Computed values

Q: What does DFT-r2SCAN give for Na2PbSiSe4 (I-42m)?
A: The hole mass (harmonic mean over directions) is 0.777 m_e.

Task: estimate the r2SCAN+rVV10 result for orthorhombic ordered GaP0.25As0.25Sb0.5 (Amm2, orthorhombic).
Answer: onset of strong absorption (10 per μm) 1.733 eV, reflectance at 589 nm 39.08 %, refractive index at 589 nm 4.129, extinction coefficient at 589 nm 0.897, refractive index at 193 nm 1.108 and extinction coefficient at 193 nm 2.542

Q: What does DFT-r2SCAN give for L21 Co2FeSi (+5.4% shear strain between [001] and [110])?
A: The computed band gap is 0.00 eV.

Q: What does DFT (LDA) give for trigonal F2O6P2Zr (P-3m1, trigonal) (remark: doubtful)?
A: The hole mass (harmonic mean over directions) is 2.130 m_e.

Task: estimate the DFT-HSE06 result for NaAg2AlF6 (Fm-3m) (at 6 GPa).
Answer: electron effective mass 0.50 m_e

Q: What does MACE-MPA-0 (machine-learned potential) give for orthorhombic Co2PdSn2 (Pmma, orthorhombic)?
A: The lowest optical phonon at the zone centre (negative if imaginary) is 53.72 cm⁻¹.

Task: estimate the DFT-HSE06 result for tetragonal Fe7Pd9 (I4/mmm, tetragonal) (remark: not the ground state).
Answer: magnetic moment 0.26 μB/atom

Task: estimate the SCAN+rVV10 result for trigonal CaPb2Te3 (P-3m1, trigonal).
Answer: computed band gap 1.31 eV

Task: estimate the DFT (LDA) result for trigonal Ba2SnTe3 (P-3m1, trigonal).
Answer: computed smallest direct gap 1.315 eV

Task: estimate the DFT-r2SCAN result for tetragonal CoMnZn2 (I4/mmm, tetragonal).
Answer: density of states within about 0.2 eV of the Fermi level 0.280 states/eV per atom, mean Fermi velocity 7.004 10⁵ m/s, spin polarisation near the Fermi level -8.94 %, elastic constant C11 138.6 GPa, elastic constant C12 176.8 GPa and elastic constant C13 90.56 GPa

Q: What does DFT-HSE06 give for trigonal H6LiMnTl2 (P-3m1, trigonal) (at 4 GPa) (remark: doubtful)?
A: The computed band gap is 0.56 eV.

Task: estimate the DFT-PBEsol result for orthorhombic GeNa2SSe2 (Cmc2_1, orthorhombic).
Answer: electron effective mass 0.34 m_e

Task: estimate the DFT (LDA) result for cubic Cd3PbS4 (Pm-3m, cubic) (remark: doubtful: it includes the strain energy of another functional's geometry).
Answer: formation energy -0.54 eV/atom

Q: What does MGGAC give for rhombohedral ordered NiTe0.5Se1.5 (R-3m, rhombohedral)?
A: The computed band gap is 0.00 eV.

Task: estimate the SevenNet-0 (machine-learned potential) result for monoclinic FO2RbSe (P2_1/m, monoclinic).
Answer: volume 22.4 Å³/atom

Task: estimate the DFT-HSE06 result for Sc3Al (Pm-3m).
Answer: computed band gap 0.00 eV

Q: What does DD-PBE0 give for C16H8N2 (P-1) (at 4 GPa)?
A: The computed smallest direct gap is 2.522 eV.

Q: What does DFT-PBEsol give for orthorhombic Ag4La3Pd4 (Immm, orthorhombic) (remark: without LO-TO splitting)?
A: The highest zone-center phonon is 196 cm-1.

Task: estimate the PET-MAD-S 1.6 (machine-learned potential) result for ScHfN (P-6m2) (at 10 GPa).
Answer: volume 14.3 Å³/atom

Task: estimate the EAM (force field) result for tetragonal AgAu3Cu3 (I4mm, tetragonal).
Answer: bulk modulus 135 GPa

Task: estimate the PET-OMat-S (machine-learned potential) result for tetragonal Fe4MnNiPd4 (P4mm, tetragonal).
Answer: bulk modulus 145 GPa

Task: estimate the DFT-HSE06 result for hexagonal ordered SrZnGe0.5Sn0.5 (P-6m2, hexagonal).
Answer: lowest optical phonon at the zone centre (negative if imaginary) 66.66 cm⁻¹

Q: What does DFT-r2SCAN give for trigonal ordered Mg0.5Hg0.5S0.25Se0.75 (P3m1, trigonal)?
A: The bulk modulus is 52 GPa.

Q: What does PET-OMat-S (machine-learned potential) give for tetragonal ordered AlTe0.5S0.5 (P4/mmm, tetragonal) (remark: without LO-TO splitting)?
A: The highest zone-center phonon is 280 cm-1.

Task: estimate the DFT-PBEsol result for orthorhombic Cd2PtSn (Cmc2_1, orthorhombic) (+1% uniaxial strain along [001], other dimensions held).
Answer: computed band gap 0.00 eV

Q: What does HISS give for trigonal Ag2SrTe2 (P-3m1, trigonal)?
A: The lowest optical phonon at the zone centre (negative if imaginary) is 38.39 cm⁻¹.

Task: estimate the r2SCAN+SOC result for orthorhombic IrMo3Ta4 (Pmmm, orthorhombic).
Answer: density of states within about 0.2 eV of the Fermi level 0.529 states/eV per atom

Q: What does HSE12s give for monoclinic Al4CuRu (C2/m, monoclinic)?
A: The computed band gap is 0.00 eV.

Task: estimate the r2SCAN+D3(BJ) result for triclinic C9H5F3MoO3 (P1, triclinic) (at 2 GPa).
Answer: lattice constant a 6.105 Å, lattice constant b 6.193 Å, lattice constant c 6.528 Å, density 2.375 g/cm³, mean distance to the nearest neighbour 1.194 Å and shortest distance from H to its first shell of neighbours 1.074 Å
In experiments on C9H5F3MoO3 (P1), a = 6.453, b = 6.544, c = 6.785 Å (single crystal, 123 K, single-crystal X-ray diffraction, on the paper's own axes).

Q: What does AM05 give for trigonal Al3Rh2 (P-3m1, trigonal)?
A: The density of states within about 0.2 eV of the Fermi level is 0.571 states/eV per atom.

Q: What does AM05 give for orthorhombic AsO8SbSc2 (Cmmm, orthorhombic) (remark: doubtful: it includes the strain energy of another functional's geometry)?
A: The formation energy is -2.17 eV/atom.

Q: What does rVV10 give for triclinic C14H12O8S4 (P-1, triclinic) (at 1.5 GPa)?
A: The hole mass (harmonic mean over directions) is 1.799 m_e.